Q: What does GGA-PBEsol give for epsilon-Fe (+0.75% [0001]/[1-100] shear strain)?
A: The average DOS within approximately ±0.2 eV of the Fermi level is 1.177 states/eV per atom, the mean Fermi velocity ⟨vF⟩ is 3.782 10⁵ m/s, the E(ε) − E(0) is 0.325 meV per atom and the shearing stress (τ) is 1.415 GPa.

Q: What does HISS give for orthorhombic La2CuAuZn4SnGe in Amm2?
A: The average DOS within approximately ±0.4 eV of the Fermi level is 0.321 states/eV per atom and the enthalpy of mixing ΔH_mix from the Amm2 end members La2CuAuZn4Ge2 and La2CuAuZn4Sn2 is -0.535 meV per atom.

Task: estimate the MVS result for hexagonal BaRh2Zn3 in P6/mmm.
Answer: average DOS within approximately ±0.2 eV of the Fermi level 0.255 states/eV per atom

Task: estimate the rigid-ion Morse (force field) result for Ruddlesden-Popper Sr3Fe2O6 in I4/mmm (remark: not the ground state).
Answer: lowest zone-centre optic mode frequency (negative when imaginary) 72.78 1/cm

Task: estimate the GGA-PBEsol result for monoclinic MgV2S6 in C2/m.
Answer: lowest zone-centre optic mode frequency (negative when imaginary) 77.54 1/cm

Q: What does r2SCAN meta-GGA give for rhombohedral RbK2Ag3Sb2 in R-3m (remark: doubtful)?
A: The harmonic average of the effective mass of holes over crystal directions is 0.629 m_e.

Q: What does HISS give for orthorhombic CoVO3 in Cmcm (remark: without LO-TO splitting)?
A: The highest-frequency Γ mode without LO–TO splitting is 1027 1/cm.

Task: estimate the HSE06 hybrid DFT result for tetragonal ordered Mg0.6Zn0.4Se in I-4m2 ([110] axis strained uniaxially by +2%).
Answer: calculated VBM–CBM gap 2.94 eV

Task: estimate the r²SCAN+SOC result for MgCd2HgSSe3 in Pm.
Answer: calculated VBM–CBM gap 0.86 eV

As measured, La2CuO4 (Cmce) has a volume of 13.58 Å³/atom (diffraction).
Q: What does r²SCAN+D4 give for T′-phase La2CuO4?
A: The volume is 14.2 Å³/atom.

Task: estimate the GGA-PBEsol result for orthorhombic Rb4Al3GaSi2Ge2 in Imm2.
Answer: Voigt–Reuss–Hill shear modulus 22.57 GPa, Young's modulus (Voigt–Reuss–Hill average) 54.88 GPa, highest Γ-point phonon frequency of the simulation cell 431.2 1/cm, enthalpy of mixing ΔH_mix from the P-6m2 end members Rb2Ga2SiGe and Rb2Al2SiGe 2.841 meV per atom, isotropic Poisson ratio (VRH) 0.216 and aggregate compressional wave velocity VP 4.396 km/s

Q: What does WC give for PtAuAgIn in P42/mmc?
A: The average DOS within approximately ±0.2 eV of the Fermi level is 0.357 states/eV per atom.

Q: What does HSE06 hybrid DFT give for cubic Zn6TiO8 in Fm-3m ([111] axis strained uniaxially by -0.75%)?
A: The calculated VBM–CBM gap is 3.31 eV.

Task: estimate the r2SCAN meta-GGA result for orthorhombic Ga3AlPAs3 in Pmm2.
Answer: calculated smallest direct gap 1.472 eV

Task: estimate the GGA-PBEsol result for hexagonal BaRuTe in P-6m2 (remark: doubtful).
Answer: mean Fermi velocity ⟨vF⟩ 2.878 10⁵ m/s

Task: estimate the AM05 result for cubic W3Cr in Fm-3m (remark: doubtful).
Answer: mean Fermi velocity ⟨vF⟩ 3.914 10⁵ m/s